RaCuCmSe3 (Cmcm) by r2SCAN+rVV10 => calculated smallest direct band-gap energy Eg,dir 1.59 eV
Ba4B8TeO19 (Cc) by HSE06 hybrid DFT => calculated smallest direct band-gap energy Eg,dir 5.72 eV, calculated energy gap including spin-orbit interaction 5.65 eV, calculated lowest direct energy gap with spin–orbit effects 5.73 eV
Rb2CuP (Cmcm) by HSE06 hybrid DFT => calculated smallest direct band-gap energy Eg,dir 1.88 eV, calculated energy gap including spin-orbit interaction 1.88 eV
Ag3OsI2F6 (C2/m) by r2SCAN meta-GGA => calculated smallest direct band-gap energy Eg,dir 1.18 eV, calculated energy gap including spin-orbit interaction 0.89 eV
Tl2Cu2TiTe4 (C222) by HSE06 hybrid DFT => calculated smallest direct band-gap energy Eg,dir 1.42 eV, calculated energy gap including spin-orbit interaction 0.90 eV, calculated lowest direct energy gap with spin–orbit effects 1.35 eV
Ba3CuSb2O9 (C2/m) by HSE06 hybrid DFT => calculated smallest direct band-gap energy Eg,dir 1.85 eV, calculated energy gap including spin-orbit interaction 1.78 eV
Zn3V2O8 (C2/c) by HSE06 hybrid DFT => calculated smallest direct band-gap energy Eg,dir 4.61 eV, calculated energy gap including spin-orbit interaction 4.60 eV [experiment: Zn3V2O8 (Cmce): band gap 2.96 eV (powder, UV-vis absorption edge with integrating sphere)]
NH4ZnBP2O8 (P-1) by HSE06 hybrid DFT => calculated smallest direct band-gap energy Eg,dir 7.02 eV, calculated energy gap including spin-orbit interaction 6.97 eV